Simulation summary

With r2SCAN meta-GGA, we obtain for orthorhombic Y3InO6 (Cmc21, #36) a phonon contribution to the Helmholtz free energy (T = 50 K) of 59 meV/atom, a phonon contribution to the Helmholtz free energy (T = 100 K) of 57 meV/atom, a phonon contribution to the Helmholtz free energy (T = 200 K) of 47 meV/atom, a phonon contribution to the Helmholtz free energy (T = 298 K) of 30 meV/atom, a phonon contribution to the Helmholtz free energy (T = 600 K) of -62 meV/atom and a phonon contribution to the Helmholtz free energy (T = 1000 K) of -241 meV/atom.
With HSE06 + SOC, we obtain for chalcopyrite BeSiAs2 (I-42d) an intrinsic a-axis thermopower at 900 K of -61 μV/K and an intrinsic Seebeck coefficient along the c axis at 900 K of -55 μV/K.
With r2SCAN meta-GGA, we obtain for cubic In7GeIrO8 (F-43m, #216) a phonon contribution to the Helmholtz free energy (T = 50 K) of 51 meV/atom, a phonon contribution to the Helmholtz free energy (T = 100 K) of 48 meV/atom, a phonon contribution to the Helmholtz free energy (T = 200 K) of 35 meV/atom, a phonon contribution to the Helmholtz free energy (T = 298 K) of 13 meV/atom, a phonon contribution to the Helmholtz free energy (T = 600 K) of -94 meV/atom and a phonon contribution to the Helmholtz free energy (T = 1000 K) of -294 meV/atom.
Calculations on NaNiZr2F11 (C2/m) with r²SCAN+U yield a volume of 14.1 A^3/atom. In experiments on NaNiZr2F11 (C2/m), the volume is 13.85 Å³/atom (293 K, diffraction).
Calculations on SbO2 (Pna21) (at 600 K) with r2SCAN meta-GGA yield a heat-carrier mean free path (median) of 17 nm, a v_median of heat-carrying phonons of 2.7 km s⁻¹ and a median τ_ph (heat carriers) of 6.6 ps.
Calculations on negative charge carriers (e⁻) in tetragonal PrOBr (P4/nmm, #129) with r²SCAN + SOC yield a Seebeck coefficient (1e+18 cm⁻³ doping, 900 K) of -809 μV/K, a Seebeck coefficient (1e+19 cm⁻³ doping, 900 K) of -611 μV/K, a Seebeck coefficient (1e+20 cm⁻³ doping, 900 K) of -413 μV/K and a Seebeck coefficient (1e+21 cm⁻³ doping, 900 K) of -220 μV/K.
Calculations on tetragonal Th2AlH4 (I4/mcm, #140) with r²SCAN + SOC (remark: The undoped crystal's own electrons and holes change the coefficient by 10 μV/K or more up to 10²¹ per cm³ at 300 K, up to 10²¹ at 600 K and up to 10²¹ at 900 K, and the second set's often at heavier doping and lower temperature too. Those values hang on the overlap, and on giving electrons and holes the same relaxation time. r2SCAN can close a real gap. HSE06 gives these bands no gap) yield an intrinsic S at 300 K of 4 μV/K, an intrinsic S at 600 K of 6 μV/K and an intrinsic S at 900 K of 3 μV/K.
Calculations on Zn2SnGeP4 (I-4) with HSE06 + SOC yield an intrinsic carrier density at 900 K of 8.8e+14 cm⁻³.